{"formula": "Mg3Pr", "sg": "Fm-3m", "xc": "PBEsol", "volume [Å^3/atom]": 24.8, "observed": "volume = 25.48 Å³/atom (diffraction)"}
{"formula": "La2Cu3Si", "sg": "P63/mmc", "xc": "r²SCAN+rVV10", "volume [Å^3/atom]": 18.1}
{"formula": "AuRhGeS4", "sg": "Imma", "xc": "PBEsol", "volume [Å^3/atom]": 18.3}
{"formula": "full-Heusler CsK2Sb", "xc": "HSE06", "volume [Å^3/atom]": 40.9}
{"formula": "Ga2BN3", "sg": "Imm2", "xc": "r2SCAN", "volume [Å^3/atom]": 9.4}
{"formula": "SnGeS2Se2", "sg": "C2/m", "xc": "HSE06+D3", "volume [Å^3/atom]": 23.7}
{"formula": "ScGa2CrO6", "sg": "R3", "xc": "r2SCAN", "volume [Å^3/atom]": 10.2}
{"formula": "Ba8CuGa2", "sg": "C2/m", "xc": "PBEsol", "volume [Å^3/atom]": 39.2}
{"formula": "BiSb3S2Se4", "sg": "Pm", "xc": "rVV10", "volume [Å^3/atom]": 27.6}
{"formula": "Ag3InP2O8", "sg": "C2/m", "xc": "PBEsol", "volume [Å^3/atom]": 12.7}
{"formula": "ScPt2Zn", "sg": "P4/mmm", "xc": "PBEsol", "volume [Å^3/atom]": 15.6}
{"formula": "Rb2KOCl", "sg": "Cmcm", "xc": "HSE06", "volume [Å^3/atom]": 29.6}
{"formula": "Mn3Ir3Co3Pb2Si", "sg": "Imm2", "xc": "r2SCAN", "volume [Å^3/atom]": 14.4}
{"formula": "TaN", "sg": "I4_1md", "xc": "HSE06", "volume [Å^3/atom]": 10.7, "observed": "TaN (P6/mmm): volume = 11.28 Å³/atom (diffraction)"}
{"formula": "CaGa2Sn", "sg": "Pnma", "xc": "PBEsol", "volume [Å^3/atom]": 22.9}
{"formula": "NiV2O6", "sg": "C2/c", "xc": "PET-OMat-S (machine-learned potential)", "volume [Å^3/atom]": 13.8, "observed": "NiV2O6 (P-1): volume = 10.88 Å³/atom (diffraction)"}
{"formula": "Ba3Pb5Si4O16", "sg": "Pm", "xc": "r2SCAN", "volume [Å^3/atom]": 16.0}
{"formula": "W4C3", "sg": "R-3m", "xc": "PET-OMat-S (machine-learned potential)", "volume [Å^3/atom]": 11.4}
{"formula": "Mn2Fe3Al3", "sg": "Immm", "xc": "PBEsol", "volume [Å^3/atom]": 11.1}
{"formula": "In6AlGa3P10", "sg": "Pm", "xc": "SOGGA", "volume [Å^3/atom]": 23.0}
{"formula": "PtCuAl3", "sg": "P3m1", "xc": "r2SCAN", "volume [Å^3/atom]": 15.4}
{"formula": "MgZrO3", "sg": "Pnma", "xc": "PBEsol", "volume [Å^3/atom]": 11.4}
{"formula": "gamma′-Ni3Al", "sg": "Pm-3m", "xc": "PBEsol", "volume [Å^3/atom]": 10.9}
{"formula": "ZrAuZn2", "sg": "Cmcm", "xc": "PET-OMAD-S (machine-learned potential)", "volume [Å^3/atom]": 16.5}